Simulation summary

With Boltzmann equation in PET-MAD, on a structure that the potential relaxed and DFT didn't, we obtain for GaGe2SbO8 (Cmmm, orthorhombic) (temperature: 300) a relative coherence contribution to the lattice thermal conductivity at room temperature (BTE, machine-learned potential) of 1.42 %, a Γ_4ph/Γ_total of heat-carrying modes (300 K, BTE, ML potential) of 3.6 %, a phonon mean free path at 50% cumulative lattice thermal conductivity at room temperature (BTE, machine-learning potential) of 57.3 nm, a κ_lat (a axis, 300 K, MLIP-BTE) of 23.57 W/m-K, a κL along b at room temperature (BTE, MLIP) of 28.00 W/m-K and a phonon thermal conductivity along the c axis at room temperature from the BTE with an ML potential of 35.43 W/m-K.
Calculations on SnMg2SiN4 (Pmn2_1, orthorhombic) (temperature: 300) with Boltzmann equation in PET-MAD, on a structure that the potential relaxed and DFT didn't yield a relative coherence contribution to the lattice thermal conductivity at room temperature (BTE, machine-learned potential) of 0.37 %, a Γ_4ph/Γ_total of heat-carrying modes (300 K, BTE, ML potential) of 1.8 %, a phonon mean free path at 50% cumulative lattice thermal conductivity at room temperature (BTE, machine-learning potential) of 379.5 nm, a κ_lat (a axis, 300 K, MLIP-BTE) of 45.19 W/m-K, a κL along b at room temperature (BTE, MLIP) of 36.08 W/m-K and a phonon thermal conductivity along the c axis at room temperature from the BTE with an ML potential of 44.47 W/m-K.
Calculations on ZnSiAs2 (I-42d) (temperature: 300) with Boltzmann equation in PET-MAD, on a structure that the potential relaxed and DFT didn't yield a relative coherence contribution to the lattice thermal conductivity at room temperature (BTE, machine-learned potential) of 0.71 %, a Γ_4ph/Γ_total of heat-carrying modes (300 K, BTE, ML potential) of 9.8 %, a phonon mean free path at 50% cumulative lattice thermal conductivity at room temperature (BTE, machine-learning potential) of 257.2 nm, a κ_lat (a axis, 300 K, MLIP-BTE) of 25.31 W/m-K, a κL along b at room temperature (BTE, MLIP) of 25.31 W/m-K and a phonon thermal conductivity along the c axis at room temperature from the BTE with an ML potential of 23.15 W/m-K. Experiment gives ZnSiAs2 (I-42d) a thermal conductivity of 14 W/(m K) (298 K).
With Boltzmann equation in PET-MAD, on a structure that the potential relaxed and DFT didn't, we obtain for SrSi6N8 (Imm2) (temperature: 300) a relative coherence contribution to the lattice thermal conductivity at room temperature (BTE, machine-learned potential) of 3.94 %, a Γ_4ph/Γ_total of heat-carrying modes (300 K, BTE, ML potential) of 8.8 %, a phonon mean free path at 50% cumulative lattice thermal conductivity at room temperature (BTE, machine-learning potential) of 14.9 nm, a κ_lat (a axis, 300 K, MLIP-BTE) of 11.92 W/m-K, a κL along b at room temperature (BTE, MLIP) of 7.08 W/m-K and a phonon thermal conductivity along the c axis at room temperature from the BTE with an ML potential of 13.23 W/m-K.
With Boltzmann equation in PET-MAD, on a structure that the potential relaxed and DFT didn't, we obtain for AlGeO3 (P-31m) (temperature: 300) a relative coherence contribution to the lattice thermal conductivity at room temperature (BTE, machine-learned potential) of 1.08 %, a Γ_4ph/Γ_total of heat-carrying modes (300 K, BTE, ML potential) of 2.0 %, a phonon mean free path at 50% cumulative lattice thermal conductivity at room temperature (BTE, machine-learning potential) of 234.2 nm, a κ_lat (a axis, 300 K, MLIP-BTE) of 51.30 W/m-K, a κL along b at room temperature (BTE, MLIP) of 51.30 W/m-K and a phonon thermal conductivity along the c axis at room temperature from the BTE with an ML potential of 23.47 W/m-K.
With Boltzmann equation in PET-MAD, on a structure that the potential relaxed and DFT didn't, we obtain for wurtzite ZnO (P63mc) (temperature: 300) a relative coherence contribution to the lattice thermal conductivity at room temperature (BTE, machine-learned potential) of 0.21 %, a Γ_4ph/Γ_total of heat-carrying modes (300 K, BTE, ML potential) of 13.9 %, a phonon mean free path at 50% cumulative lattice thermal conductivity at room temperature (BTE, machine-learning potential) of 131.3 nm, a κ_lat (a axis, 300 K, MLIP-BTE) of 51.00 W/m-K, a κL along b at room temperature (BTE, MLIP) of 51.00 W/m-K and a phonon thermal conductivity along the c axis at room temperature from the BTE with an ML potential of 60.39 W/m-K. Experiment gives it a thermal conductivity of 60 W/(m K) (wurtzite, in the basal plane) and a thermal conductivity of 54 W/(m K) (single crystal, along c, 300 K).
With Boltzmann equation in PET-MAD, on a structure that the potential relaxed and DFT didn't, we obtain for Zn3MgO4 (P3m1, trigonal) (temperature: 300) a relative coherence contribution to the lattice thermal conductivity at room temperature (BTE, machine-learned potential) of 0.52 %, a Γ_4ph/Γ_total of heat-carrying modes (300 K, BTE, ML potential) of 8.0 %, a phonon mean free path at 50% cumulative lattice thermal conductivity at room temperature (BTE, machine-learning potential) of 98.8 nm, a κ_lat (a axis, 300 K, MLIP-BTE) of 41.20 W/m-K, a κL along b at room temperature (BTE, MLIP) of 41.20 W/m-K and a phonon thermal conductivity along the c axis at room temperature from the BTE with an ML potential of 28.16 W/m-K.
With Boltzmann equation in PET-MAD, on a structure that the potential relaxed and DFT didn't, we obtain for CuGaTe2 (I-42d) (temperature: 300) a relative coherence contribution to the lattice thermal conductivity at room temperature (BTE, machine-learned potential) of 1.13 %, a Γ_4ph/Γ_total of heat-carrying modes (300 K, BTE, ML potential) of 15.8 %, a phonon mean free path at 50% cumulative lattice thermal conductivity at room temperature (BTE, machine-learning potential) of 190.0 nm, a κ_lat (a axis, 300 K, MLIP-BTE) of 12.19 W/m-K, a κL along b at room temperature (BTE, MLIP) of 12.19 W/m-K and a phonon thermal conductivity along the c axis at room temperature from the BTE with an ML potential of 11.94 W/m-K. Experiment gives it a thermal conductivity of 5.5 W/(m K) (polycrystal, 97% dense, 300 K, absolute steady-state method) and a thermal conductivity of 0.064 W/(cm K), or 6.4 W/(m K) (chalcopyrite).
Calculations on α-Li2O (temperature: 300) with Boltzmann equation in PET-MAD, on a structure that the potential relaxed and DFT didn't yield a relative coherence contribution to the lattice thermal conductivity at room temperature (BTE, machine-learned potential) of 2.58 %, a Γ_4ph/Γ_total of heat-carrying modes (300 K, BTE, ML potential) of 8.7 %, a phonon mean free path at 50% cumulative lattice thermal conductivity at room temperature (BTE, machine-learning potential) of 13.1 nm, a κ_lat (a axis, 300 K, MLIP-BTE) of 26.72 W/m-K, a κL along b at room temperature (BTE, MLIP) of 26.72 W/m-K and a phonon thermal conductivity along the c axis at room temperature from the BTE with an ML potential of 26.72 W/m-K.
Calculations on BiO2 (C2/c) (temperature: 300) with Boltzmann equation in PET-MAD, on a structure that the potential relaxed and DFT didn't yield a relative coherence contribution to the lattice thermal conductivity at room temperature (BTE, machine-learned potential) of 6.00 %, a Γ_4ph/Γ_total of heat-carrying modes (300 K, BTE, ML potential) of 7.9 %, a phonon mean free path at 50% cumulative lattice thermal conductivity at room temperature (BTE, machine-learning potential) of 16.2 nm, a κ_lat (a axis, 300 K, MLIP-BTE) of 5.03 W/m-K, a κL along b at room temperature (BTE, MLIP) of 4.02 W/m-K and a phonon thermal conductivity along the c axis at room temperature from the BTE with an ML potential of 5.20 W/m-K.
Calculations on Mg2TaN3 (Cmc21) (temperature: 300) with Boltzmann equation in PET-MAD, on a structure that the potential relaxed and DFT didn't yield a relative coherence contribution to the lattice thermal conductivity at room temperature (BTE, machine-learned potential) of 0.51 %, a Γ_4ph/Γ_total of heat-carrying modes (300 K, BTE, ML potential) of 2.4 %, a phonon mean free path at 50% cumulative lattice thermal conductivity at room temperature (BTE, machine-learning potential) of 192.9 nm, a κ_lat (a axis, 300 K, MLIP-BTE) of 29.91 W/m-K, a κL along b at room temperature (BTE, MLIP) of 32.69 W/m-K and a phonon thermal conductivity along the c axis at room temperature from the BTE with an ML potential of 37.75 W/m-K.
Calculations on AlSiTe3 (P-31m, trigonal) (temperature: 300) with Boltzmann equation in PET-OMAD, on a structure that the potential relaxed and DFT didn't yield a relative coherence contribution to the lattice thermal conductivity at room temperature (BTE, machine-learned potential) of 3.93 %, a Γ_4ph/Γ_total of heat-carrying modes (300 K, BTE, ML potential) of 7.8 %, a phonon mean free path at 50% cumulative lattice thermal conductivity at room temperature (BTE, machine-learning potential) of 38.4 nm, a κ_lat (a axis, 300 K, MLIP-BTE) of 5.30 W/m-K, a κL along b at room temperature (BTE, MLIP) of 5.30 W/m-K and a phonon thermal conductivity along the c axis at room temperature from the BTE with an ML potential of 0.62 W/m-K.